DFT (r2SCAN) run on Ni2In3 in P-3m1, (11-20) surface, no spin finished: work function = 4.48 eV
DFT (r2SCAN) run on CdBeTe2 in Pna21 finished: formation energy = -0.49 eV/atom
hybrid DFT (HSE06) run on Tl2GeO3 in R-3m, no spin finished: computed band gap = 3.55 eV
HSEsol run on H1 Mg1 P1 in No. 40 finished: formation energy = -0.41 eV/atom
r²SCAN+rVV10 run on Bi3 Li4 Sb1 Se8 in No. 166 finished: density = 6.17 g/cm³, energy above competing phases = 4 meV/atom, cohesive energy = 3.19 eV/atom
DFT (r2SCAN) run on Al1 O6 Pb2 Ta1 in No. 225 finished: density = 9.88 g/cm³, cohesive energy = 5.85 eV/atom
DFT (r2SCAN) run on Al1 F1 O1 (001) surface in No. 62 finished: surface energy = 1.30 J/m2
r²SCAN+rVV10 run on cubic SrVO3 in No. 221 finished: volume = 11.2 Å³/atom [measured: volume = 11.35 Å³/atom (diffraction)]
r²SCAN+rVV10 run on CsSc3O5 in P-6m2 finished: shear modulus = 56 GPa, Young's modulus = 148 GPa
r²SCAN+rVV10 run on CuAu-ordered CuInTe2 finished: formation energy = -0.33 eV/atom [measured: CuInTe2 (I-42d): formation enthalpy = -0.2775 eV/atom]
DFT (r2SCAN) run on Os5 Si4 (10-14) surface in No. 166 finished: surface energy = 1.91 J/m2
hybrid DFT (HSE06) run on La4 O12 Ti3 in No. 147 finished: computed least direct gap = 4.50 eV [measured: La4 O12 Ti3 (R-3): band gap = 3.9 eV (powder, diffuse reflectance)]
r²SCAN+rVV10 run on Cu1 Te4 Y5 in No. 87 finished: density = 6.03 g/cm³, energy above competing phases = 33 meV/atom, cohesive energy = 4.89 eV/atom, states at Fermi level = 0.32 per eV per atom
DFT (r2SCAN) run on Bi1 Nb3 O9 in No. 11 finished: shear modulus = 75 GPa, Young's modulus = 186 GPa
band alignment (HSE06, as a correction to r²SCAN) run on Sr2PbBi2Si3O12 in P-1, (1-10) surface, against: InP (remark: a learned potential puts a cut that couldn't be used 0.16 J/m² lower) finished: barrier for electrons from InP by HSE06 = 2.34 eV, barrier for holes from InP by HSE06 = 0.19 eV, limiting barrier from InP by HSE06 at the most stable face = 0.19 eV
r²SCAN+rVV10 run on Cs5As3O10 in P41212 finished: shear modulus = 16 GPa, Young's modulus = 41 GPa
DFT (r2SCAN) run on Zr8O3N in C2/m, neutral N vacancy finished: change of the net moment by a vacancy = 0.00 μB
DFT (r2SCAN) run on Nb2 O5 (111) surface in No. 15, on: cation finished: adsorption energy of NH3 on a metal or metalloid ion = -1.57 eV
DFT (r2SCAN) run on CuAlP2Se6 in R3 finished: bulk modulus = 24 GPa
DFT (r2SCAN) run on K1 Li1 O5 Th2 (001) surface in No. 140 finished: surface energy = 0.78 J/m2
DFT (r2SCAN) run on Ba1 Cr1 Cs1 Mn1 N4 in No. 57 finished: density = 5.15 g/cm³, energy above competing phases = 13 meV/atom, cohesive energy = 4.27 eV/atom
DFT (r2SCAN) run on Al1 Ge2 Rh2 in No. 164 finished: bulk modulus = 159 GPa
DFT (r2SCAN) run on ordered Li2CuSb0.5P0.5 in No. 31 finished: computed least direct gap = 1.05 eV
DFT (r2SCAN) run on Sr4Zn2Ta2O11 in Cm, (010) surface (remark: perhaps lowered by a distortion) finished: surface energy = 0.97 J/m2
r²SCAN+rVV10 run on Ag2 Al2 Pb1 S8 Sn3 in No. 4 finished: formation energy = -0.69 eV/atom
r²SCAN+rVV10 run on Bi2 O4 Pb1 (130) surface in No. 12 finished: surface energy = 0.30 J/m2
DFT-PBEsol run on Co1 Cs1 P2 S2 Zr3 in No. 166 finished: shear modulus = 54 GPa, Young's modulus = 138 GPa
DFT (r2SCAN) run on Cu3 Ir8 Li4 Sb4 Sc3 Sn6 Zr7 in No. 8 finished: magnetic moment = 0.00 μB/atom
r²SCAN+D4 run on Al2 Ge1 S2 in No. 164 finished: bulk modulus = 36 GPa
r²SCAN+rVV10 run on Ge1 S3 Sc6 in No. 11 finished: formation energy = -1.49 eV/atom
r²SCAN+rVV10 run on Mo8 S15 Tc1 in No. 156 finished: density = 5.27 g/cm³, energy above competing phases = 115 meV/atom, cohesive energy = 5.01 eV/atom
DFT (r2SCAN) run on N3 Nb2 Sn2 Ti2 in No. 164 finished: volume = 14.9 Å³/atom